Simulation summary

Cd4Zn2Se3S3 in Pc, #7 (periodic 2/2 multilayer) was studied in DFT (PBEsol), where its electron band mass equals 0.09 m0.

Within HSE06@PBE, a two-dimensional (2D) nanosheet of CdInAlS4 (bilayer, parallel stacking, S above subsurface S) (remark: doubtful) is found to have an E_vac − E_CBM of 3.9 eV.

A sheet of CdCl2 (two layers, parallel, Cl over Cd) was studied in PBE+D3(BJ), where its theoretical electronic band gap equals 3.8 eV.

RbKNb2O6 in P4mm, #99 (periodic 1/1 multilayer) was studied in DFT (PBE) (remark: doubtful), where its direction-averaged hole mass mh (harmonic mean) equals 1.663 m0.

Within PBE+D3(BJ), a two-dimensional (2D) nanosheet of GeScSbSe4 (remark: doubtful) is found to have an ionization potential of 4.9 eV.

A two-dimensional (2D) nanosheet of SbGaSe2S (double layer, interlayer rotation 180°, Se at the S top site) was studied in HSEsol (remark: doubtful: it includes the strain energy of another functional's geometry), where its binding energy per unit area between the two layers equals 0.003 J m-2.

Within r²SCAN+D4, ordered In0.5Al0.5Sb in R3m, #160 (remark: doubtful: it includes the strain energy of another functional's geometry) is found to have a ΔEf of -0.2 eV atom⁻¹.

Within WC, In3PSb2 in P3m1, #156 is found to have a cell volume per atom of 32 Å^3/atom.

Ta2WCo in Fm-3m, #225 was studied in DFT-LDA, where its mean density of states in a window of roughly ±0.4 eV centred on EF equals 0.820 states/eV per atom, its DOS spin polarization near EF equals 9.87 % and its maximum atom-resolved spin moment equals 0.706 Bohr magnetons.

Within PET-MAD-S 1.6 (machine-learned potential), ordered GaSb0.5As0.5 in P-4m2, #115 (periodic 3/3 multilayer) is found to have an isotropic shear modulus μ (Hill approximation) of 35.89 GPa, an E_Hill of 88.72 GPa, a Hill-averaged Poisson ratio of 0.236, a Vickers hardness predicted by an empirical model of 5.419 GPa, a longitudinal sound speed in the polycrystalline material of 4.380 km s⁻¹ and an isotropic aggregate VS of 2.574 km s⁻¹.

Ba2TiRuO6 in P4/mmm, #123 was studied in DFT (PBEsol), where its mean density of states in a window of roughly ±0.4 eV centred on EF equals 0.380 states/eV per atom, its DOS spin polarization near EF equals 1.82 % and its maximum atom-resolved spin moment equals 0.162 Bohr magnetons.

FeCoPdNi in R3m was studied in EAM (force field), where its cell volume per atom equals 12 Å^3/atom.

Within revPBE, Mn2FePdNi4 in P-4m2, #115 (periodic 1/1 multilayer) is found to have a magnetic moment per atom of 1.5 μB/atom.

Within DFT (PBEsol), MgGeO3 in Cm is found to have a cell volume per atom of 11 Å^3/atom. Experimentally, MgGeO3 (C2/c) has a volume of 10.88 Å³/atom (293 K, diffraction).

ordered AlSb0.5As0.5 in P-4m2, #115 (periodic 1/1 multilayer) was studied in PBE+D3(BJ), where its direction-averaged hole mass mh (harmonic mean) equals 0.196 m0, its isotropic shear modulus μ (Hill approximation) equals 34.04 GPa, its E_Hill equals 86.44 GPa, its Hill-averaged Poisson ratio equals 0.270, its Vickers hardness predicted by an empirical model equals 5.141 GPa and its longitudinal sound speed in the polycrystalline material equals 5.173 km s⁻¹.

Within DFT (PBE), HfZrN2 in P-6m2 is found to have a ΔEf of -1.7 eV atom⁻¹.

Within r²SCAN+rVV10, a two-dimensional (2D) nanosheet of boron nitride is found to have an ionization potential of 6.0 eV.

Within PET-OMAD-S (machine-learned potential), Zn4S2TeSe in I-42m, #121 is found to have a ΔEf of -0.6 eV atom⁻¹.

A two-dimensional (2D) nanosheet of SnZnSe2 (180°-twisted bilayer, Se-on-Se stacking) was studied in DFT-LDA (remark: doubtful), where its ionization potential equals 6.6 eV.

Within r2SCAN meta-GGA, MnFeCo4Ni2 in P3m1, #156 (periodic 2/2 multilayer) is found to have a magnetic moment per atom of 1.8 μB/atom.

Within DFT (PBE), CuGaSeS in I212121, #24 (periodic 1/1 multilayer) is found to have an electron band mass of 0.06 m0.

A two-dimensional (2D) nanosheet of B2CTe was studied in rev-vdW-DF2, where its ΔEf equals 0.8 eV atom⁻¹.

Within HSE06@PBE, HfZrSn2S6Se2 in P3m1, #156 (periodic 1/1 multilayer) is found to have a theoretical electronic band gap of 1.2 eV.

Within PET-OMAD-S (machine-learned potential), PbSiSn2 in R3m, #160 is found to have a ΔEf of 0.2 eV atom⁻¹.